* Ti3Cu4 (space group I4/mmm): BEEF-vdW near-Fermi-level density of states (DOS, window half-width ≈ 0.4 eV) 0.582 states/eV per atom, spin polarization around the Fermi energy 2.13 %, maximum local spin moment 0.313 μB; vs experiment: ordered moment = 0.17 μB (single crystal, for Ti, 5 K, single-crystal neutron diffraction)
* C40 TaSi2 (space group P6422): vdW-DF3-opt2 near-Fermi-level density of states (DOS, window half-width ≈ 0.4 eV) 0.303 states/eV per atom
* V6PtAl (space group Pm-3), neutral C interstitial, 32-atom cell, from the pure elements: HSE (remark: doubtful: it includes the strain energy of another functional's geometry) E_form 0.9 eV
* BaNiO3 (barium nickelate) (space group P63mc), Rb dopant on a Ba site (RbBa), 1 in every 6 substituted: HSE calculated largest energy gap near the Fermi level 3.075 eV, calculated E_LUMO − E_HOMO 0.000 eV